Computed values

With r2SCAN meta-GGA, we obtain for Pt2CaNaP2 [Pmc2_1, no. 26] a bulk modulus B_0 of 89 GPa.
With r2SCAN+rVV10, we obtain for CuBaAs [P6_3/mmc, no. 194] a density of 6.18 g/cc, a ΔE vs. competing phases of -43 meV per atom, an E_coh per atom of 4.05 eV/atom and an electronic DOS g(E_F) of 0.07 per eV per atom.
With r2SCAN meta-GGA, we obtain for ordered Rb0.5K0.5PdF3 [Pmma, no. 51] a heat of formation of -2.13 eV/atom.
With r2SCANh, we obtain for MgZnOS [P63mc] a calculated E_g^dir of 2.68 eV, a density of 3.89 g/cc and a ΔE vs. competing phases of 271 meV per atom.
Calculations on cesium hydrogen sulfate [P1, no. 1] with r2SCAN meta-GGA yield a density of 3.35 g/cc and an E_coh per atom of 4.14 eV/atom. Measurements on CsHSO4 (P21/c) find a density of 3.352 g/cm³ (289 K).
Calculations on TiMo4As4 [Cm] with r2SCAN meta-GGA yield a net magnetization of 0.00 μB per atom.
Calculations on PmLuO3 [Cm] (gap: HSE06, wavelength: 589, thickness: 500) with PBE with independent particles and HSE06's gap, at 589 nm (remark: 4f levels left out) yield a refractive index n at 589 nm (below the direct band gap) of 2.08 and a Δn at 589 nm (for hν < direct E_g) of 0.047.
Calculations on MgZrIr2 [Fm-3m] with r2SCAN meta-GGA yield a calculated energy band gap of 0.00 eV.
With r2SCAN+rVV10, we obtain for SrLiCl3 [P6_3/m, no. 176] a V/N of 22.4 Å³ per atom.
With HSEsol, we obtain for TiNa2N2 [Ibam, no. 72] a net magnetization of 0.00 μB per atom.
Calculations on Ti3PdPt2Sn3 [P3m1] with r2SCAN with spin-orbit coupling yield a valley splitting Δ_v of the valence band edge at the r²SCAN level of 0.000 meV.
Calculations on Zn3NdP3 [P6_3/mmc, no. 194] with DFT (PBE) (remark: 4f moments left out) yield a net magnetization of 0.00 μB per atom.
With r2SCAN meta-GGA, we obtain for LaB7C [P-3m1, no. 164] a V/N of 9.2 Å³ per atom.
With r2SCAN meta-GGA, we obtain for CaMgH4 [Cmc21] a net magnetization of 0.00 μB per atom.
With r2SCAN meta-GGA, we obtain for spinel cadmium aluminate a V/N of 10.5 Å³ per atom.
Calculations on potassium metaborate [Cmc2_1, no. 36] with r2SCAN meta-GGA yield a density of 2.37 g/cc, a ΔE vs. competing phases of 49 meV per atom and an E_coh per atom of 5.60 eV/atom. As measured, KBO2 (R-3c) has a density of 2.3 g/cm³ (298 K).
Calculations on HoKRb2F6 [Fm-3m, no. 225] with the free ion's multiplets yield a μ_eff (free f ion, 300 K) of 10.5 μB.
Calculations on KCd2Bi2 [I4/mmm] with r2SCAN+rVV10 yield a V/N of 31.6 Å³ per atom.
Calculations on Mn3CrLi2As3 [C2/m, no. 12] with r2SCAN meta-GGA yield a density of 4.67 g/cc and an E_coh per atom of 3.32 eV/atom.
Calculations on Re2La5O12 [C2/m, no. 12] with r2SCAN meta-GGA yield a heat of formation of -3.08 eV/atom.
With HSE06 hybrid DFT, we obtain for AuCsCl2 [R-3m, no. 166] a calculated E_g^dir of 4.33 eV.
Calculations on ilmenite AgSbO3 [R-3] with r2SCAN+U yield a calculated energy band gap of 0.67 eV. Measurements on it find a band gap of 2.5 eV (ilmenite, ceramic, 300 K, spectroscopic ellipsometry).
With DFT (PBE), we obtain for ZrGeTe [P4/nmm, no. 129] a V/N of 22.1 Å³ per atom. In experiments on ZrGeTe (P4/nmm), the volume is 21.42 Å³/atom (diffraction).
Calculations on SnTiSb [Fddd, no. 70] with r2SCAN meta-GGA yield a V/N of 21.9 Å³ per atom. As measured, it has a volume of 21.56 Å³/atom (diffraction).